{"formula": "Nb27F", "sg": "I4/mmm", "case": "no spin", "xc": "DFT (r2SCAN)", "formation energy [eV atom⁻¹]": -0.1}
{"formula": "SmMoO4F", "sg": "P2_1/c", "xc": "hybrid DFT (HSE06)", "formation energy [eV atom⁻¹]": -2.9}
{"formula": "ZrSnSe4", "sg": "Imm2", "xc": "DFT (r2SCAN)", "formation energy [eV atom⁻¹]": -0.9}
{"formula": "β-Ga2Se3", "sg": "Cc", "xc": "r2SCAN+rVV10", "formation energy [eV atom⁻¹]": -0.7, "measured": "Ga2Se3 (phase not stated): formation enthalpy -406 kJ/mol"}
{"formula": "La16Ga16O47S", "sg": "Imm2", "xc": "hybrid DFT (HSE06)", "formation energy [eV atom⁻¹]": -2.7}
{"formula": "CoTeO4", "sg": "P2_1/c", "xc": "hybrid DFT (HSE06)", "formation energy [eV atom⁻¹]": -1.2}
{"formula": "Ca-Rh-In compound CaRhIn4", "sg": "Pmma", "xc": "DFT (r2SCAN)", "formation energy [eV atom⁻¹]": -0.5}
{"formula": "gallium sulfide Ga2S3", "sg": "I4_1md", "case": "ISPIN = 1", "xc": "DFT (r2SCAN)", "formation energy [eV atom⁻¹]": -0.8, "measured": "Ga2S3 (Cc): formation enthalpy -122.8 kcal/mol (298 K)"}
{"formula": "Mg-V-Ru compound MgV4Ru5", "sg": "P4/mmm", "xc": "DFT (r2SCAN)", "formation energy [eV atom⁻¹]": -0.3}
{"formula": "double perovskite Ba2YSbO6", "xc": "DFT (r2SCAN)", "formation energy [eV atom⁻¹]": -3.0}
{"formula": "Sr2CaTeO6", "sg": "P2_1/c", "xc": "hybrid DFT (HSE06)", "formation energy [eV atom⁻¹]": -2.4}
{"formula": "CaCuF4", "sg": "I4/mcm", "xc": "r2SCAN+U+rVV10", "formation energy [eV atom⁻¹]": -3.1}
{"formula": "W9C4", "sg": "R32", "xc": "DFT (r2SCAN)", "formation energy [eV atom⁻¹]": 0.0}
{"formula": "BaCu3O4", "sg": "Cmmm", "xc": "r2SCAN+U", "formation energy [eV atom⁻¹]": -1.4}
{"formula": "rubidium copper zirconium selenide RbCuZrSe3", "sg": "Cmcm", "xc": "r2SCAN+rVV10", "formation energy [eV atom⁻¹]": -1.3}
{"formula": "mercury arsenide HgAs2", "sg": "P-3m1", "xc": "r2SCAN+D4", "formation energy [eV atom⁻¹]": 0.0}
{"formula": "Ga7Al24SbN32", "sg": "Cm", "xc": "r2SCANh", "formation energy [eV atom⁻¹]": -1.3}
{"formula": "ruthenium zinc phosphide Ru4ZnP2", "sg": "Pnma", "xc": "DFT (r2SCAN)", "formation energy [eV atom⁻¹]": -0.5}
{"formula": "Ti-Al compound TiAl5", "sg": "Cmmm", "xc": "DFT (r2SCAN)", "formation energy [eV atom⁻¹]": -0.2}
{"formula": "aluminum rhodium titanium nitride Al7RhTi8N16", "sg": "P-1", "xc": "DFT (r2SCAN)", "formation energy [eV atom⁻¹]": -1.4}
{"formula": "ZrAl2", "sg": "Cmmm", "xc": "DFT (r2SCAN)", "formation energy [eV atom⁻¹]": -0.6, "measured": "ZrAl2 (P63/mmc): formation enthalpy -169 kJ/mol (give or take 0.023, at 298 K, by solution calorimetry)"}
{"formula": "Ca2ZnAsN", "sg": "P4/mmm", "xc": "r2SCAN+rVV10", "formation energy [eV atom⁻¹]": -1.0}
{"formula": "Fe3O2(O2)3", "sg": "R-3m", "xc": "DFT (r2SCAN)", "formation energy [eV atom⁻¹]": -0.9}
{"formula": "ZnInGaTe4", "sg": "I-4", "xc": "r2SCAN+rVV10", "formation energy [eV atom⁻¹]": -0.5}